With HSE06, we obtain for Zn2SbI (space group I-42d) a calculated band gap of 2.0 eV.
With HSE06, we obtain for NaSb5Te8 (space group P2/m) a calculated band gap of 0.5 eV.
With HSE06, we obtain for TlGaTe2 (space group I4/mcm) a calculated band gap of 1.0 eV. In experiments on it, the band gap is 0.84 eV (thermal gap from electrical transport).
With r2SCAN+rVV10, we obtain for ordered GaTiTa0.5Nb0.5O6 (space group Cmm2) a calculated band gap of 2.2 eV.
Calculations on ordered Mg0.25Hg0.25Zn0.5Se (space group I-42m) with r2SCAN+rVV10 yield a calculated band gap of 1.4 eV.
Calculations on MoGeSi (space group P3212) with HSE06 yield a calculated band gap of 0.5 eV.
Calculations on Ba2SiO4 (space group P213) (start: r²SCAN) with GW (G₀W₀@r2SCAN) yield a calculated band gap of 6.5 eV.
Calculations on arsenic trisulfide (As2S3) (space group C2) with DD-r2SCANH with spin-orbit coupling yield a calculated band gap of 2.2 eV. In experiments on As2S3 (amorphous), the optical gap is 2.39 eV (298 K, approximate).
Calculations on Bi2O2(TeO3) (space group P1) with HSE06 yield a calculated band gap of 3.2 eV. Experimentally, Bi2O2(TeO3) (Aem2) has a band gap of 3.21 eV.
With HSE06, we obtain for ZnAl2S4 (space group I-4) a calculated band gap of 4.3 eV. As measured, ZnAl2S4 (layered hexagonal) has a band gap of 4.36 eV.
With HSE06, we obtain for MoO3-II (space group P21/m) a calculated band gap of 3.0 eV. In the lab, MoO3 (orthorhombic alpha-MoO3, Pnma) shows a band gap of 3.2 eV.
Calculations on GeS2 (space group P42/nmc) with HSE06 with spin-orbit coupling yield a calculated band gap of 2.3 eV. In the lab, GeS2 (phase not stated) shows a band gap of 3.4 eV.
With HSE06, we obtain for MgSi12C12 (space group P-6m2) a calculated band gap of 1.5 eV.
With r2SCAN+rVV10, we obtain for AsTe2 (space group C2) a calculated band gap of 0.3 eV.
With HSE06, we obtain for BeB2S4 (space group I-4) a calculated band gap of 3.3 eV.
Calculations on the Ti-Ag compound TiAg2 (space group P-3m1) with optB86b-vdW yield a calculated band gap of 0.0 eV.